With HSE06, we obtain for an ultrathin sheet of CdSnI4 (using the PbSnI4 cell parameters) a computed smallest direct gap of 2.985 eV.
Calculations on BN in F-43m with PBE+D4 yield a mean electronic relative permittivity of 4.599. Experiment gives BN (F-43m) an electronic permittivity of 4.46.
With MACE-MPA-0 (machine-learned potential), we obtain for GeAl2HfO6 in P4/mmm, tetragonal a lowest optical phonon at the zone centre (negative if imaginary) of -232.1 cm⁻¹.
Calculations on rock-salt BaO in Fm-3m, cubic with HSE06@PBE yield a computed band gap of 3.38 eV. Measurements on it find a band gap of 4.0 eV (rocksalt).
With PBEsol, we obtain for CaZn5O6 in P3m1 an electron effective mass of 0.20 m_e.
Calculations on Eu2SeTe in R-3m, rhombohedral ((0001) in-plane biaxial strain of +0.8%) with PBE yield a magnetic moment of 3.49 μB/atom.
Calculations on Mg3Zn in Pm-3m with r2SCAN yield a volume of 19.7 Å³/atom.
With PBE, we obtain for PbCdSe2 in R-3m a formation energy of -0.52 eV/atom.
With r2SCAN, we obtain for TiSiO4 in C2, monoclinic a computed band gap of 3.99 eV.
With B3PW91, we obtain for CdZnS2 in P3m1, trigonal a computed band gap of 2.68 eV.
With rev-vdW-DF2, we obtain for Ge4Se3Te in Pm, monoclinic ((001)-plane biaxial strain: -3.6%, cell clamped out of plane) an energy relative to the unstrained cell of 21.97 meV/atom and a mean in-plane stress, positive in tension of -4.215 GPa.
With PBE, we obtain for rutile NiF2 in P4_2/mnm, tetragonal ((001) in-plane biaxial strain of -1.6%) a magnetic moment of 0.00 μB/atom.
With PBE, we obtain for Al3B2P2As3 in R3m, rhombohedral ((11-20)-plane biaxial strain: -3%, cell clamped out of plane) a hole mass (harmonic mean over directions) of 0.322 m_e, an energy relative to the unstrained cell of 25.76 meV/atom and a mean in-plane stress, positive in tension of -7.814 GPa.
With PBEsol, we obtain for MgHfSi2O7 in C2, monoclinic ((010) in-plane biaxial strain of -2.4%) an electron effective mass of 0.75 m_e.
With SevenNet-l3i5+D3(BJ) (machine-learned potential), we obtain for GeSi3O8 in C2 (+1.2% uniaxial strain along [010]) a volume of 14.2 Å³/atom.
With PBEsol, we obtain for an ultrathin sheet of W3S4Se2 (uniaxial Δa/a_0 = +3%, with a the shortest lattice vector) a lattice constant a of 3.283 Å, a lattice constant b of 16.44 Å, a mean distance to the nearest neighbour of 2.418 Å, a height between the outermost atoms of 3.277 Å, a shortest distance from W to its first shell of neighbours of 2.381 Å and a longest distance from W to its first shell of neighbours of 2.536 Å.
With PBE+D3(BJ), we obtain for Mg4SSe2Te in Amm2, orthorhombic a hole mass (harmonic mean over directions) of 0.474 m_e.
Calculations on Ba2TiHfO6 in Fm-3m, cubic with PBE yield a density of 7.153 g/cm³, a mean distance to the nearest neighbour of 2.194 Å, a lattice constant a of 8.215 Å and a mean distance from the Hf site to its 6 nearest neighbours of 2.104 Å.
With PET-OMat-S (machine-learned potential), we obtain for ScTiN2 in P4/mmm (P4/mmm order with 22% unlike pairs) a formation energy of -1.86 eV/atom.
Calculations on InAl2As2Sb in P3m1, trigonal (using the GaAl2As2Sb cell parameters) with SCAN yield a computed smallest direct gap of 0.981 eV.
With r2SCANh, we obtain for InGa4AlP6 in P3m1 a computed smallest direct gap of 1.938 eV.
With PBE, we obtain for BaHfN2 in R3m, rhombohedral (remark: doubtful) a hole mass (harmonic mean over directions) of 1.520 m_e.
With PBE, we obtain for Ni3Cu3Sn2 in Amm2, orthorhombic ((001) in-plane biaxial strain of -1.5%) a lattice constant a of 4.250 Å, a lattice constant b of 5.366 Å, a lattice constant c of 9.507 Å, a density of 9.254 g/cm³, a mean distance to the nearest neighbour of 2.577 Å and a shortest distance from Sn to its first shell of neighbours of 2.632 Å.
Calculations on Ba3PdMnO6 in R-3c, rhombohedral with PBE+U yield a volume of 15.9 Å³/atom.